First-principles data

HSE06 hybrid DFT run on Mg2CdO3 (P-3m1) finished: theoretical minimum direct band gap = 3.775 eV
SOGGA11-X run on Ba2InO3Br (P4/nmm), under biaxial strain of -2% in the (001) plane finished: theoretical minimum direct band gap = 5.944 eV
DD-r2SCANH run on Mg3ZnS4 (R-3m) finished: theoretical minimum direct band gap = 3.849 eV
DD-r2SCANH run on MgHgZn2Te4 (I-4) finished: theoretical minimum direct band gap = 1.920 eV
HSEsol run on YTaO4 (Cmc21) finished: theoretical minimum direct band gap = 5.425 eV, harmonic average of the effective mass of holes over crystal directions = 1.946 m₀ [measured: YTaO4 (C2/c): optical gap = 5.0 eV (single crystal, absorption edge from Tauc plots of polarized transmittance)]
SCAN run on Li3Sr3P2Sb (P-62m) finished: theoretical minimum direct band gap = 1.483 eV
DFT (PBEsol) run on Ba3In2As3P (C2), under an applied pressure of 3 GPa finished: theoretical minimum direct band gap = 0.870 eV
HSE06 hybrid DFT run on beta-trisilicon tetranitride (P6_3/m), uniaxial strain ε = +2% along [0001] finished: theoretical minimum direct band gap = 5.699 eV [measured: unstrained Si3N4 (c (cubic), Fd-3m): band gap = 4.8 eV]